Calculated properties

Within PET-OMAD-S (machine-learned potential), Cu2HgSiSeTe3 (P1, triclinic) is found to have a volume of 26.3 Å³ per atom.
Within rev-vdW-DF2, ZrTe3 (P2_1/m, monoclinic) is found to have a formation energy of -0.72 eV per atom.
Within PBEsol+DMFT, CrSCl (Pmmn, orthorhombic) is found to have a largest lasting moment of a d shell in the paramagnet of 3.120 μB and a largest instantaneous moment of a d shell of 3.318 μB.
Within HSE06+D3, C12H18Cd2Cl4N6Se2 (P-1, triclinic) is found to have a calculated smallest direct gap of 3.718 eV.
PtAuPb2 (P-3m1, trigonal) was studied in PET-OMat-S (machine-learned potential), where its volume equals 24.8 Å³ per atom.
Within r²SCAN, Ag7Pb (Fm-3m, cubic) (remark: doubtful: the k-mesh, or the interpolation on it, may be too coarse) is found to have a density of states within about 0.2 eV of the Fermi level of 0.269 states/eV per atom.
Within r²SCAN, MnPt5Ga4 (P4/mmm, tetragonal) is found to have a lowest optical phonon at the zone centre (negative if imaginary) of 26.54 cm⁻¹.
RhNi2Cu2Al5 (P4mm, tetragonal) ((001)-plane biaxial strain: +1%, cell clamped out of plane) was studied in HSE, where its density of states within about 0.2 eV of the Fermi level equals 0.257 states/eV per atom.
Within r²SCAN, SrYLuF8 (C2/m, monoclinic) is found to have a formation energy of -4.41 eV per atom.
Within GGA-PBEsol, Ba2HfSe4 (P2_1/m, monoclinic) ([100]–[010] shear strain: +2.25%) is found to have a mean electron effective mass of 0.63 electron masses.
In the lab, HgCl2 (Pnma) shows a = 12.735, b = 5.963, c = 4.325 Å (diffraction, on the paper's own axes). In the lab, unstrained HgCl2 (Pnma) shows a density of 5.42 g/cm³ (specific gravity). Within HSE06+D3, HgCl2 (Pnma, orthorhombic) (+3% (100) biaxial strain) is found to have a lattice constant a of 12.68 Å, a lattice constant c of 4.560 Å, a density of 4.901 g/cm³, a mean distance to the nearest neighbour of 2.289 Å, a shortest distance from Hg to its first shell of neighbours of 2.287 Å and a longest distance from Hg to its first shell of neighbours of 2.292 Å.
NiO (R-3m) (+1.5% uniaxial strain along [1-100]) was studied in PBEsol+SOC (remark: doubtful), where its mean electron effective mass equals 0.92 electron masses.